Calculated properties

[GFN1-xTB (tight binding)] monoclinic ZrSe3 in P21/m, -3% biaxial strain in the (001) plane: lowest optical phonon at the zone centre (negative if imaginary) = 54.66 cm⁻¹
[MACE-MPA-0 (machine-learned potential)] Cu2NiPt in P4/mmm: lowest optical phonon at the zone centre (negative if imaginary) = 125.9 cm⁻¹
[SevenNet-0 (machine-learned potential)] tetragonal TaTiSb in I4/mmm: lowest optical phonon at the zone centre (negative if imaginary) = 57.65 cm⁻¹
[PBEsol] monoclinic NiCu2SiO4 in P2/m, +0.8% uniaxial strain along [001]: lowest optical phonon at the zone centre (negative if imaginary) = 85.50 cm⁻¹
[HSE06+D3] monoclinic Hg2Br3I in Cm, at 0.5 GPa: lowest optical phonon at the zone centre (negative if imaginary) = 12.18 cm⁻¹
[r²SCAN] hexagonal MoAs2 in P63/mmc: lowest optical phonon at the zone centre (negative if imaginary) = 61.92 cm⁻¹
[MACE-MPA-0 (machine-learned potential)] KZrO3 in C2/m: lowest optical phonon at the zone centre (negative if imaginary) = 95.05 cm⁻¹
[r2SCAN+D3(BJ)] tetragonal AgLiCl2 in I-42d: lowest optical phonon at the zone centre (negative if imaginary) = 18.19 cm⁻¹, mean electronic relative permittivity = 2.982, long-wavelength refractive index (mean over directions) = 1.727, birefringence (extraordinary less ordinary index) = -0.020
[PET-MAD-S 1.6 (machine-learned potential)] orthorhombic Pt2Ta in Cmcm, +1.5% shear strain between [001] and [100]: lowest optical phonon at the zone centre (negative if imaginary) = 59.38 cm⁻¹
[r²SCAN] monoclinic Sc3Ag2LiO6 in C2/m: lowest optical phonon at the zone centre (negative if imaginary) = 69.93 cm⁻¹, mean electronic relative permittivity = 4.568, long-wavelength refractive index (mean over directions) = 2.137
[r2SCAN+D3(BJ)] orthorhombic Au3SF2 in Immm, +2.4% uniaxial strain along [100], other dimensions held: lowest optical phonon at the zone centre (negative if imaginary) = -102.2 cm⁻¹
[PET-OMat-S (machine-learned potential)] orthorhombic Ga3PdMg2 in Pmm2: lowest optical phonon at the zone centre (negative if imaginary) = 34.08 cm⁻¹
[r2SCAN+D3(BJ)] NaLaSe2 in R-3m: lowest optical phonon at the zone centre (negative if imaginary) = 112.2 cm⁻¹, mean electronic relative permittivity = 5.393, long-wavelength refractive index (mean over directions) = 2.322, birefringence (extraordinary less ordinary index) = -0.256
[rVV10] Sn3S4Se2 in C2/m, -3% uniaxial strain along [010]: lowest optical phonon at the zone centre (negative if imaginary) = 43.89 cm⁻¹
[r2SCAN+D3(BJ)] orthorhombic BrF5 in Cmc21: lowest optical phonon at the zone centre (negative if imaginary) = -33.02 cm⁻¹
[r²SCAN] ZrGeSb in P4/nmm, +1% uniaxial strain along [001]: lowest optical phonon at the zone centre (negative if imaginary) = 96.77 cm⁻¹
[MACE-MPA-0 (machine-learned potential)] monoclinic Ti3ZrSi4 in Cm: lowest optical phonon at the zone centre (negative if imaginary) = 124.8 cm⁻¹
[r²SCAN] MoP2 in Cmc21, -1% uniaxial strain along [100]: lowest optical phonon at the zone centre (negative if imaginary) = 218.2 cm⁻¹
[PBEsol] orthorhombic Mo4TaNb in Cmm2: lowest optical phonon at the zone centre (negative if imaginary) = 65.84 cm⁻¹, electron-phonon coupling constant λ = 0.291, electrons' mean free path at 300 K = 15.14 nm
[HSE06] tetragonal AlCu2LaMg in I-4m2: lowest optical phonon at the zone centre (negative if imaginary) = 103.7 cm⁻¹
[LDA] VF5 in Cc: lowest optical phonon at the zone centre (negative if imaginary) = 13.55 cm⁻¹
[PBEsol] rhombohedral InScN2 in R3m, +1.5% uniaxial strain along [0001]: lowest optical phonon at the zone centre (negative if imaginary) = 104.5 cm⁻¹
[PET-MAD-S 1.6 (machine-learned potential)] hexagonal ZnAgAl in P-6m2: lowest optical phonon at the zone centre (negative if imaginary) = -30.00 cm⁻¹
[r²SCAN] CoSn-type InNi: lowest optical phonon at the zone centre (negative if imaginary) = 76.53 cm⁻¹, resistivity from phonons at 300 K (in the basal plane) = 25.07 μΩ cm, resistivity from phonons at 300 K (along c) = 3.488 μΩ cm, electron-phonon coupling constant λ = 0.183, electrons' mean free path at 300 K = 17.00 nm
[MACE-MPA-0 (machine-learned potential)] orthorhombic Pt2PdPbO6 in Cmmm: lowest optical phonon at the zone centre (negative if imaginary) = 63.78 cm⁻¹
[PBEsol] rhombohedral LaKSe2 in R-3m, on the lattice of KSmSe2: lowest optical phonon at the zone centre (negative if imaginary) = 104.9 cm⁻¹
[PET-MAD-S 1.6 (machine-learned potential)] Cr3Si-type SnMo3: lowest optical phonon at the zone centre (negative if imaginary) = 107.2 cm⁻¹
[r2SCAN+rVV10] 2H-WSe2, +1.5% biaxial strain in the (0001) plane: lowest optical phonon at the zone centre (negative if imaginary) = 21.51 cm⁻¹, mean lattice thermal conductivity at 300 K = 36.37 W/(m K), lattice thermal conductivity across the c axis at 300 K = 53.29 W/(m K), lattice thermal conductivity along the c axis at 300 K = 2.530 W/(m K), mean lattice thermal conductivity at 300 K with a single isotope of each element = 38.89 W/(m K); vs expt.: unstrained WSe2 (P63/mmc): thermal conductivity 40 W/(m K) (in the basal plane, 295 K, time-domain thermoreflectance), thermal conductivity 2.45 W/(m K) (along c, 295 K, time-domain thermoreflectance)
[HSE06] Ti2Rh in I4/mmm, -2% uniaxial strain along [001]: lowest optical phonon at the zone centre (negative if imaginary) = 181.0 cm⁻¹
[HSE06] orthorhombic Au2Pd3Zr in Cmmm, -2% biaxial strain in the (001) plane: lowest optical phonon at the zone centre (negative if imaginary) = 82.98 cm⁻¹
[r²SCAN] orthorhombic Ga4InAs4Sb in Imm2: lowest optical phonon at the zone centre (negative if imaginary) = 49.64 cm⁻¹, mean lattice thermal conductivity at 300 K = 18.84 W/(m K), mean lattice thermal conductivity at 300 K with a single isotope of each element = 19.08 W/(m K)
[PET-MAD-S 1.6 (machine-learned potential)] orthorhombic CdPt2Ca2 in Immm: lowest optical phonon at the zone centre (negative if imaginary) = 67.18 cm⁻¹